{"compound": "2H-SnS2", "system": "under biaxial strain of +1.6% in the (10-10) plane, other dimensions fixed", "method": "r²SCANh", "theoretical band gap [eV]": 2.42, "measured": "SnS2 (P-3m1): band gap = 2.1 eV (n-type)"}
{"compound": "BaSrW2O8", "space_group": "I-4", "method": "r2SCAN meta-GGA", "hole mass (harmonic mean over directions) [m_e]": 2.742, "highest zone-centre vibration of the computed cell [cm⁻¹]": 938.6, "energy of mixing from BaWO4 and SrWO4 in the I41/a structure [meV/atom]": 10.12}
{"compound": "Ca2HgP2", "space_group": "I4/mmm", "system": "on the lattice of Sr2HgP2", "method": "r²SCAN0", "theoretical smallest direct gap [eV]": 2.562}
{"compound": "indium gallium antimonide (In3Ga2Sb5)", "space_group": "R3m, No. 160", "method": "DFT (PBEsol)", "formation energy [eV per atom]": -0.07}
{"compound": "KHBr2", "space_group": "R-3m, No. 166", "system": "ε_[1-100] = -3.6%, uniaxial", "method": "HSE06 hybrid DFT", "lattice constant a [Å]": 5.076, "lattice constant c [Å]": 19.34, "density [g/cm³]": 2.246, "mean distance to the nearest neighbour [Å]": 2.104, "shortest distance from Br to its first shell of neighbours [Å]": 1.696, "longest distance from Br to its first shell of neighbours [Å]": 1.696}
{"compound": "titanium tin selenide (Ti2SnSe6)", "space_group": "P-3m1, No. 164", "method": "HSE06+D3(BJ)", "lowest optical phonon at the zone centre (negative if imaginary) [cm⁻¹]": 25.83}
{"compound": "BaMoSe4", "space_group": "I41/a", "method": "GW (G₀W₀@HSE06)", "theoretical smallest direct gap [eV]": 1.855}
{"compound": "LaAg4In", "space_group": "F-43m", "method": "MACE-MPA-0 (machine-learned potential)", "formation energy [eV per atom]": -0.27}
{"compound": "Mo", "space_group": "Im-3m", "system": "+3% uniaxial strain along [001]", "method": "HSE12s", "theoretical band gap [eV]": 0.00, "measured": "unstrained Mo (Im-3m): band gap = 0 eV (a metal, no gap)"}
{"compound": "Sr3InO", "space_group": "Pm-3m", "method": "HSEsol", "volume [Å³ per atom]": 27.5}
{"compound": "RbCaAt3", "space_group": "P63/mmc, No. 194", "system": "at the lattice parameters of CsCaAt3", "method": "HSE06 hybrid DFT", "theoretical band gap [eV]": 3.31}
{"compound": "intermetallic HfTiGa2", "space_group": "P4/mmm, No. 123", "method": "r²SCAN-L", "formation energy [eV per atom]": -0.42}
{"compound": "YOF", "space_group": "Pnma, No. 62", "method": "DFT (PBEsol)", "volume [Å³ per atom]": 13.4, "measured": "YOF (R-3m): volume = 13.10 Å³/atom (diffraction)"}
{"compound": "WMo3Se8", "space_group": "P-6m2", "method": "MS2", "remark": "doubtful: it includes the strain energy of another functional's geometry", "formation energy [eV per atom]": -0.66}
{"compound": "Ta2Nb7", "space_group": "C2/m", "method": "DFT-LDA", "density of states within about 0.4 eV of the Fermi level [states/eV per atom]": 1.420}
{"compound": "Ge5Si", "space_group": "P3m1", "system": "-0.8% uniaxial strain along [0001]", "method": "r2SCAN meta-GGA", "lattice constant a [Å]": 3.986, "lattice constant c [Å]": 9.666, "density [g/cm³]": 4.885, "mean distance to the nearest neighbour [Å]": 2.420, "shortest distance from Ge to its first shell of neighbours [Å]": 2.387, "longest distance from Ge to its first shell of neighbours [Å]": 2.448}
{"compound": "silver copper hafnium selenide (AgCuHfSe3)", "space_group": "Cmcm, No. 63", "method": "DFT (PBEsol)", "formation energy [eV per atom]": -0.65}
{"compound": "yttrium nickel zinc silicide (Y2NiZnSi2)", "space_group": "Pmm2, No. 25", "method": "r2SCAN meta-GGA", "density of states within about 0.2 eV of the Fermi level [states/eV per atom]": 0.528}
{"compound": "Sb4S2TeSe3", "space_group": "Pm, No. 6", "method": "r²SCAN+D3(BJ)", "volume [Å³ per atom]": 27.5}
{"compound": "indium aluminum nitride (In4AlN5)", "space_group": "Imm2, No. 44", "system": "ε_[010] = -1.2%, uniaxial", "method": "r2SCAN meta-GGA", "energy relative to the unstrained cell [meV/atom]": 1.205, "uniaxial stress, positive in tension [GPa]": -2.241}
{"compound": "niobium oxide (NbO)", "space_group": "Pm-3m, No. 221", "system": "ε_[111] = +1%, uniaxial", "method": "WC", "density of states within about 0.2 eV of the Fermi level [states/eV per atom]": 0.381, "energy relative to the unstrained cell [meV/atom]": 1.107, "uniaxial stress, positive in tension [GPa]": 2.979}
{"compound": "gold vanadium selenide (Au3VSe4)", "space_group": "P-43m, No. 215", "system": "under biaxial strain of +1.5% in the (110) plane, other dimensions fixed", "method": "r2SCAN meta-GGA", "remark": "without LO-TO splitting", "highest zone-center phonon frequency [cm⁻¹]": 285}
{"compound": "Pb2Sb2O4BrCl", "space_group": "Amm2, No. 38", "system": "ε_[001] = -1.6%, uniaxial", "method": "r2SCAN meta-GGA", "volume [Å³ per atom]": 19.4}
{"compound": "InAl2P2Bi", "space_group": "P3m1, No. 156", "method": "r²SCAN+SOC", "theoretical band gap [eV]": 0.00}
{"compound": "CdGeI4", "space_group": "P2/m, No. 10", "method": "r²SCAN+rVV10", "density [g/cm³]": 5.346, "mean distance to the nearest neighbour [Å]": 2.997, "mean distance from Ge to its 6 nearest neighbours [Å]": 3.002, "mean distance from Cd to its 6 nearest neighbours [Å]": 2.997}
{"compound": "NiIn2", "space_group": "P4/mmm", "method": "r2SCAN meta-GGA", "remark": "without LO-TO splitting", "highest zone-center phonon frequency [cm⁻¹]": 212}
{"compound": "CaNi2SiAs", "space_group": "I4mm", "method": "PET-OMat-S (machine-learned potential)", "shear modulus (Hill average) [GPa]": 50.71, "Young's modulus (Hill average) [GPa]": 129.7, "elastic constant C11 [GPa]": 180.3, "elastic constant C12 [GPa]": 39.99, "elastic constant C13 [GPa]": 68.94, "elastic constant C33 [GPa]": 165.1}
{"compound": "Be2ZnSe3", "space_group": "Cc", "method": "DD-r²SCANH", "theoretical band gap [eV]": 4.07}
{"compound": "intermetallic TiNbCu", "space_group": "P4/nmm, No. 129", "method": "HISS+SOC", "theoretical band gap [eV]": 0.00}
{"compound": "MgCu2SiS4", "space_group": "I-42m", "method": "HSE06 hybrid DFT", "theoretical band gap [eV]": 2.98, "measured": "MgCu2SiS4 (orthorhombic, Pmn21): band gap = 3.2 eV"}
{"compound": "Li2InAlSe2S2", "space_group": "C2, No. 5", "method": "PET-MAD-S 1.6 (machine-learned potential)", "shear modulus (Hill average) [GPa]": 20.92, "Young's modulus (Hill average) [GPa]": 53.95, "highest zone-centre vibration of the computed cell [cm⁻¹]": 440.3, "energy of mixing from Li2InAlSe4 and Li2InAlS4 in the I-42m structure [meV/atom]": 2.041, "Poisson's ratio (Hill average)": 0.289, "longitudinal speed of sound in a polycrystal [km/s]": 4.518}
{"compound": "molybdenum tungsten oxide (Mo3WO12)", "space_group": "Cm, No. 8", "system": "(001) biaxial strain, ε = +1.2%", "method": "DFT (PBEsol)", "volume [Å³ per atom]": 14.1}